Simulation summary

At the PBE0 level, ordered Ga0.5Al0.5N (space group P3m1) ([0001] axis strained uniaxially by +2%) shows a calculated band gap of 4.73 eV.

At the HSEsol level, 1T-tungsten ditelluride (space group P-3m1) shows a calculated band gap of 0.00 eV. As measured, WTe2 (1T' monolayer, Pmn21) has a band gap of 0.06 eV (monolayer, film, ARPES).

At the MS2 level, HfMoS5 (space group Pm) shows a calculated band gap of 0.00 eV.

According to r2SCAN, Dion–Jacobson layered perovskite CsLaNb2O7 ([100] axis strained uniaxially by -2%) has a calculated band gap of 1.99 eV.

At the LDA level, MnFe4B2P (space group I4/mcm) (-4.5% (100) biaxial strain) shows a calculated band gap of 0.00 eV.

According to PBEsol, InGa2P3 (space group Imm2) (-2% (001) biaxial strain) has a calculated band gap of 1.26 eV.

At the HSE06 level, ordered Sn0.2Si0.8C (space group R3m) shows a calculated band gap of 1.60 eV.

At the WC level, ordered Zr0.25Ti0.75O2 (space group P2/m) (-3% (010) biaxial strain) shows a calculated band gap of 2.06 eV.